Simulation summary

| Crystal | Symmetry | System | Theory | Remark | Result | lab value |
|---|---|---|---|---|---|---|
| Co3Si2Ge2 | Cm, #8 | - | r2SCAN | - | mean Ge–neighbor distance (5 nearest neighbors) 2.401 angstrom; mean Si–neighbor distance (5 nearest neighbors) 2.353 angstrom | - |
| MoCo3Al2 | P4/mmm, #123 | - | MACE-MPA-0 (machine-learned potential) | - | volume per atom 12.1 Å³ per atom | - |
| ordered Mg0.5Zn0.5O | Pmmn, #59 | - | PBEsol | - | volume per atom 9.5 Å³ per atom | - |
| PtCu4 | I4/m, #87 | - | LDA | - | DOS within ~0.2 eV of E_F 0.331 states/eV per atom | - |
| La2RhZn3 | Pmm2, #25 | Pd(Rh) defect, site fraction 1/4 | r2SCAN | - | lattice parameter along the a axis 3.926 angstrom; unit-cell parameter b 4.498 angstrom; unit-cell edge length c 7.665 angstrom; mean dopant–neighbour distance over the 3 closest atoms 2.605 angstrom; ΔV/V (per-atom volumes) 0.203 % | - |
| ordered Cd0.75Zn0.25S | R3m, #160 | Hg(Zn) defect, site fraction 1/4 | HISS | - | calculated largest spacing between adjacent energy levels near the Fermi level 2.574 eV; calculated highest occupied to lowest unoccupied eigenvalue gap 2.574 eV | - |
| BaHBr2 | Pm, #6 | - | PBEsol | doubtful | directionally averaged hole effective mass (harmonic mean) 3.600 m0 | - |
| ZnIn2Se4 | - | isolated sheet | HSE06 | - | calculated highest occupied to lowest unoccupied eigenvalue gap 0.346 eV | - |
| cubic Laves phase NbCr2 | - | Na(Cr) defect, site fraction 1/16 | LDA | doubtful: it includes the strain energy of another functional's geometry | energy of substitution 4.15 eV | - |
| Ga4SnSb2S | Fmm2, #42 | - | PBEsol | - | volume per atom 26.7 Å³ per atom | - |
| Ca3Cu3Ga6SnSi2 | C2, #5 | - | N12 | - | DOS within ~0.4 eV of E_F 0.233 states/eV per atom | - |
| ordered In0.5Ga0.5P0.5As0.5 | P222_1, #17 | Se(As) defect, site fraction 1/8 | HSE06 | doubtful: it includes the strain energy of another functional's geometry | energy of substitution 0.57 eV | - |
| MnSn | P6/mmm, #191 | (10-11) surface, film 7.4 angstroms in thickness | HSE06 | doubtful: it includes the strain energy of another functional's geometry | specific surface energy 0.63 J m⁻² | - |
| Ca2MgNi2 | Immm, #71 | (100) surface, film 6.2 angstroms in thickness | OFR2 | doubtful: it includes the strain energy of another functional's geometry | specific surface energy 1.03 J m⁻² | - |
| β-NaFeO2-type MgSiN2 | - | - | LDA+U | - | calculated largest spacing between adjacent energy levels near the Fermi level 4.161 eV; calculated highest occupied to lowest unoccupied eigenvalue gap 4.161 eV | band gap 5.6 eV (wurtzite-type superstructure, orthorhombic, powder, X-ray absorption and emission spectroscopy) |
| TiRu2NiAlSi | I4mm | - | PET-OMat-S (machine-learned potential) | - | speed of sound (shear waves, polycrystal) 3.452 km/s; θ_D^el 486.4 K | - |